## LiGa2VN4 in I-42m
GGA-PBEsol results
ρ_calc: 4.75 g cm⁻³

## orthorhombic CsCdScSe₃ in Cmcm, no. 63
r²SCAN with independent particles and HSE06's gap, at 589 nm results
Δn at 589 nm (for hν < direct Eg): 0.272
refractive index n at 589 nm (below the direct band gap): 2.56

## rhombohedral AuCrSeS in R3m, no. 160
r2SCAN meta-GGA results
calculated bandgap energy: 0.89 eV

## α-TiNBr in Pmmn
r2SCAN meta-GGA results
static k value: 37.7

## Ti6AuIn in Fm-3m
r2SCAN meta-GGA results
ρ_calc: 6.98 g cm⁻³
cohesive energy (E_coh): 4.47 eV/atom
density of states at the Fermi energy: 0.719 per eV per atom

## tetragonal CaPdN in P4/mmm, no. 123
r2SCAN meta-GGA results
mean atomic volume: 16.3 Å3/atom

## cubic Li₁₂SnSb₃ in Pm3̄m, no. 221
r2SCAN meta-GGA results
formation energy per atom: -0.63 eV/atom

## wolframite-type ScTaO₄
r2SCAN meta-GGA results
formation energy per atom: -3.48 eV/atom

## wurtzite BP
PBEsol, quasi-harmonic to first order results
average linear thermal expansion coefficient at 300 K (PBEsol): 2.9 ×10⁻⁶ K⁻¹
average αL (PBEsol, 300–1000 K): 4.8 ×10⁻⁶ K⁻¹
average Grüneisen parameter at 300 K (PBEsol): 0.69
experiment: BP (F-43m): linear thermal expansion coefficient 2.9 10⁻⁶/K (293 K)

## Zr3Ga in I-42m
r2SCAN meta-GGA results
magnetic moment: 0.00 μB/atom

## cubic TlNdS₂ in Fd3̄m, no. 227
the Hubbard-I limit (on PBEsol, with multiplets scaled to measurement) results
f-ion valence in the Hubbard-I approximation: 3
energy to transfer an electron from the valence band to the f shell (Hubbard-I): 3.2 eV

## InGaS3 in P3m1
r²SCAN+rVV10 results
electron density-of-states effective mass: 0.22 m_0
smallest principal value of the conduction-band effective mass tensor: 0.18 m_0
electron effective mass in the heaviest direction: 0.34 m_0
energy separation to the next conduction band at the CBM: 2.11 eV
density of states effective mass of holes mdh: 7.39 m_0
hole effective mass in the lightest direction: 1.35 m_0

## cubic Hg₃Tl in Pm3̄m, no. 221
anisotropic Eliashberg theory in r²SCAN results
anisotropic Eliashberg Tc (r2SCAN): 3.1 K

## scheelite-type PbWO4 in I41/a
GLLB-SC results
calculated Eg,dir − Eg (GLLB-SC): 0.12 eV

## orthorhombic SbSBr in Pmmn, no. 59
r²SCAN+D4, averaged at 300 K results
average hole effective mass: 0.20 m_0

## ilmenite-type MgGeO3 in R-3
a calculation of effective masses (r²SCAN on HSE06's structure, without spin-orbit coupling) results
hole effective mass in the lightest direction: 2.96 m_0
highest hole effective mass in any crystal direction: 4.94 m_0
energy separation to the next band at the valence band maximum: 0.13 eV
smallest vertical gap to the next band up among states near the conduction band edge: 2.94 eV
closest approach in energy of the top valence band to the next lower band around the VBM: 0.01 eV

## cubic LuPd₂Sn in Fm3̄m, no. 225
r2SCAN meta-GGA results
average C_abs/V of a small sphere in water (λ = 700–1350 nm): 6.2 μm² per μm³
average C_abs/V of a small sphere in water (λ = 400–700 nm): 24.8 μm² per μm³

## triclinic AuSb₈ in P1̄, no. 2, wavelength: 633, thickness: 10
r2SCAN meta-GGA results
CIELAB yellow-blue coordinate b*: -2
CIELAB chroma: 2
solar absorption efficiency of a flat surface: 30 %
luminous transmittance in daylight (10 nm film): 12 %
width of the photon-energy interval showing hyperbolic behaviour: 0.18 eV
reflectance difference between polarizations at 633 nm: 22 points

## rhombohedral CaHgO₂ in R3̄m, no. 166
r2SCAN meta-GGA results
highest hole effective mass in any crystal direction: 2.39 m_0
density of states effective mass of holes mdh: 2.79 m_0
energy separation to the next band at the valence band maximum: 0.00 eV
closest approach in energy of the top valence band to the next lower band around the VBM: 0.00 eV
mean effective mass ratio max(me*, mh*)/min(me*, mh*): 2.35
larger of the average electron and hole effective masses: 1.54 m_0

## trigonal Ni₂Hf₂SeS₃ in P3m1, no. 156
HSE06 hybrid DFT results
calculated bandgap energy: 0.69 eV

## tetragonal KAcNb₂O₆ in P4/mmm, no. 123
r2SCAN meta-GGA results
electrical resistivity of a square nanowire 8 nm wide at 300 K (r2SCAN): 33.3 micro-ohm cm

## YPd2BeSi in I4mm
r2SCAN meta-GGA results
formation energy per atom: -0.78 eV/atom

## rhombohedral Ca₂HfZrN₄ in R3̄m, no. 166
r2SCAN meta-GGA results
magnetic moment: 0.00 μB/atom

## Pb3V2O8 in P-1
r2SCAN meta-GGA results
formation energy per atom: -2.07 eV/atom
experiment: Pb3V2O8 (P21/c): formation enthalpy -2374 kJ/mol, or -1.893 eV/atom (298 K)